Zn3HgSTe3 [Pmm2] was studied in PET-OMat-S (machine-learned potential), where its atomic volume equals 28.8 Å3/atom.
cubic Ba3 Ca1 Cl8 [Pm-3m, cubic] was studied in HSE06@PBE, where its calculated lowest direct band-gap energy E_dir equals 5.967 eV.
In3AlP2Sb2 [Amm2] was studied in DFT-PBEsol, where its ΔHf equals -0.13 eV per atom.
Sr2PbO4 [Pbam] (+1.5% uniaxial strain along [100], other dimensions held) was studied in PET-OMat-S (machine-learned potential), where its energy relative to the unstrained structure equals 1.928 meV atom⁻¹ and its uniaxial normal stress (compression negative) equals 2.477 GPa.
Within HSE06@PBE, corundum-type gallium oxide (-2% equibiaxial strain in (0001)) is found to have a calculated band gap of 4.71 eV. As measured, unstrained Ga2O3 (α, corundum, R-3c) has a band gap of 5.1 eV.
Within RPBE+SOC, orthorhombic Hf1 Se4 Sn1 [Cmmm, orthorhombic] is found to have a near-Fermi-level density of states (DOS, window half-width ≈ 0.2 eV) of 0.194 states/eV per atom.
colquiriite-type LiCaCrF6 (strained +6.75% in shear between [1-100] and [0001]) was studied in DFT-PBEsol (remark: doubtful), where its average electron effective mass equals 6.33 mₑ.
Within DFT-PBEsol, monoclinic Ge1 Ni2 Si1 [P21/m, monoclinic] is found to have a ΔHf of -0.48 eV per atom.
Within MACE-MPA-0 (machine-learned potential), tetragonal B1 In1 P2 [P-4m2, tetragonal] is found to have an atomic volume of 18.0 Å3/atom.
An isolated sheet of S1 Se1 V1 was studied in DFT-PBE, where its largest atomic spin magnetic moment equals 0.915 Bohr magnetons.
rock-salt TaC [Fm-3m] (-3% uniaxial strain along [111]) was studied in DFT-PBE, where its atomic volume equals 11.1 Å3/atom. Experimentally, unstrained TaC (Fm-3m) has a volume of 11.04 Å³/atom (diffraction).
Within MACE-MPA-0 (machine-learned potential), rhombohedral CdSnO3 (cadmium metastannate) [R32, rhombohedral] is found to have a C44 of 45.89 GPa, a ν (Hill average) of 0.346, a vL (polycrystal) of 5.388 km s⁻¹, a S-wave velocity of the polycrystalline material of 2.611 km s⁻¹ and a Debye temperature derived from elastic moduli of 368.1 K. Measurements on CdSnO3 (perovskite structure, Pnma) find a longitudinal speed of sound of 6.33 km/s (polycrystal) and a transverse speed of sound of 3.38 km/s (polycrystal).
Within DFT-r2SCAN, HfWO5 [Pm] (remark: doubtful: it includes the strain energy of another functional's geometry) is found to have a ΔHf of -2.84 eV per atom.
monoclinic Al2 Ga1 In1 P4 [Cm, monoclinic] (-4.5% biaxial strain parallel to (001), zero out-of-plane strain) was studied in DFT (LDA), where its average electron effective mass equals 0.32 mₑ.
Within MACE-MPA-0 (machine-learned potential), monoclinic Fe1 Ni1 [C2/c, monoclinic] is found to have an atomic volume of 11.4 Å3/atom. In the lab, Fe1 Ni1 (P4/mmm) shows a volume of 11.49 Å³/atom (diffraction).
Within PET-OMat-S (machine-learned potential), orthorhombic As4 Ge1 Na2 Zn3 [C222, orthorhombic] is found to have a ΔHf of -0.22 eV per atom.